DFT results

Formula & Space group & System & lab value & Method & Volume [Å³/atom] \\
\hline
CaNb2O6 & C2/m & -1% biaxial strain in the (001) plane & unstrained CaNb2O6 (Pbcn): volume 12.41 Å³/atom (diffraction) & MACE-MPA-0 (machine-learned potential) & 14.2 \\
AsIn2N & No. 156 & +1.5% (10-10) biaxial strain & - & DFT (r2SCAN) & 21.8 \\
Ti3IrAgIn3 & P-6 & - & - & DFT (r2SCAN) & 18.5 \\
AlB2-type hafnium diboride & No. 191 & uniaxial strain ε = +3% along [11-20] & unstrained HfB2 (P6/mmm): volume 9.90 Å³/atom (diffraction) & TPSS & 10.0 \\
AuMgRbSe2 & No. 13 & - & - & SevenNet-l3i5 (machine-learned potential) & 30.0 \\
Ag2CdS4Zr & No. 121 & -1.5% (100) biaxial strain & - & PET-MAD-S 1.6 (machine-learned potential) & 24.4 \\
zirconium titanate & No. 5 & +3% (001) biaxial strain & - & PET-MAD-S 1.6 (machine-learned potential) & 13.3 \\
Cl5K2Sc & No. 123 & - & - & PET-OMat-S (machine-learned potential) & 32.6 \\